Compound; Space group; Case; Theory; Remark; Result; experiment
trigonal In2AlP2As; P3m1; under 6 GPa; HSE06@PBE; -; computed smallest direct gap 1.762 eV; -
trigonal Ti3Ta3Al2C4; P-3m1; -; PET-MAD-S 1.6 (machine-learned potential); -; "elastic constant C44 145.8 GPa; Poisson's ratio (Hill average) 0.192; longitudinal speed of sound in a polycrystal 6.218 km/s; transverse speed of sound in a polycrystal 3.838 km/s; elastic Debye temperature 536.9 K"; -
tetragonal Y2VCrO6; P4/mmm; constrained to the Nd2VCrO6 lattice; DFT-PBE; -; "mean distance to the nearest neighbour 2.079 Å; mean distance from the Y site to its 12 nearest neighbours 2.731 Å"; -
tetragonal Y2ScGaN4; I4/mmm; -; DFT-PBE; -; bulk modulus 159 GPa; -
orthorhombic Mn3FeNi4; Cmmm; -; DFT-PBE; -; net moment 2.1 μB per atom; -
tetragonal Na3AsSe4; P-42_1c; -; DFT-PBEsol; doubtful: it includes the strain energy of another functional's geometry; energy of formation -0.7 eV per atom; -
hexagonal Al2NP; P-6m2; -; PET-MAD-S 1.6+D3(BJ) (machine-learned potential); doubtful: it relaxed to a cell whose proportions differ from the given one's by over 8%; lowest optical phonon at the zone centre (negative if imaginary) -258.1 cm⁻¹; -
MgZnO2; P4/mmm; -4.5% uniaxial strain along [100], other dimensions held; DFT-PBEsol; -; "energy relative to the unstrained cell 21.32 meV/atom; uniaxial stress, positive in tension -16.29 GPa"; -
Y2AlInN4; R3m; -; MACE-MPA-0+D3(BJ) (machine-learned potential); -; bulk modulus 184 GPa; -
zinc-blende indium(III) nitride; -; -; DFT-PBEsol; -; volume 15 Å³ per atom; InN (P63mc): volume = 15.39 Å³/atom (diffraction)
trigonal Sn3S5Se; P3m1; under uniaxial strain of -3% in the [0001] direction; PBE+D3(BJ); -; volume 22 Å³ per atom; -
trigonal Cd5ZnS5Se; P3m1; -; PET-OMAD-S (machine-learned potential); -; lowest optical phonon at the zone centre (negative if imaginary) 24.33 cm⁻¹; -
orthorhombic MnCoPtPd; Pmmm; -; MACE-MPA-0 (machine-learned potential); -; bulk modulus 176 GPa; -
hexagonal perovskite cesium magnesium trichloride; -; (0001) in-plane biaxial strain of -3%; DFT (LDA); -; "energy relative to the unstrained cell 11.44 meV/atom; mean in-plane stress, positive in tension -2.695 GPa"; -
tetragonal potassium cobalt trifluoride; P4/mmm; [100] axis strained by -3%, remaining dimensions unchanged; AM05; -; "density of states within about 0.4 eV of the Fermi level 0.686 states/eV per atom; largest spin moment on one atom 2.613 μB; energy relative to the unstrained cell 4.518 meV/atom; uniaxial stress, positive in tension -4.599 GPa"; unstrained KCoF3 (P4/mmm): ordered moment = 3.33 μB (powder, for Co, neutron diffraction)
tetragonal Ba2TiSnO6; P4/mmm; -; PW91; -; computed band gap 1.8 eV; -